Calculated properties

KNa2CdH5 [Immm, no. 71], on the lattice of KNa2MgH5
functional: DFT-HSE06
calculated direct band gap: 3.022 eV

potassium calcium bromide (KCaBr3) [R-3, no. 148]
functional: PET-OMat-S (machine-learned potential)
atomic volume: 37.6 A^3/atom

Sc3PdN [I4/mcm, no. 140]
functional: HISS
electronic DOS in a window of about ±0.2 eV centered on the Fermi energy: 0.643 states/eV per atom

MgVO3 [Cmcm], -3% uniaxial strain along [001], other dimensions held
functional: DFT-r2SCAN
remark: without LO-TO splitting
highest-frequency Γ mode without LO–TO splitting: 1012 cm-1

LiAgAl2S4 [I-4, no. 82]
functional: DFT (LDA)
hole effective mass m_h* harmonically averaged over directions: 1.583 mₑ

BaAg5 [F-43m, no. 216]
functional: WC
electronic DOS in a window of about ±0.2 eV centered on the Fermi energy: 0.635 states/eV per atom

L12-ordered Pt3Co
functional: EAM (force field)
largest normal-mode wavenumber at the simulation cell's Brillouin-zone center: 209.8 cm-1

lead monoxide (PbO) [P213, no. 198]
functional: DFT-HSE06
calculated direct band gap: 3.333 eV
measured: PbO (P4/nmm): smallest direct gap 2.84 eV (300 K, optical absorption)

CsPbIrH6 [P3m1, no. 156]
functional: DFT-HSE06
calculated electronic band gap: 2.93 eV

Rh2Ni2MgIn3 [Fmmm]
functional: WC
electronic DOS in a window of about ±0.4 eV centered on the Fermi energy: 0.540 states/eV per atom

Al2BAs2Sb [Imm2, no. 44], on the lattice of Ga2BAs2Sb
functional: WC
calculated direct band gap: 1.292 eV

SrPt3Zn2 [P6/mmm, no. 191]
functional: SevenNet-0 (machine-learned potential)
remark: without LO-TO splitting
highest-frequency Γ mode without LO–TO splitting: 199 cm-1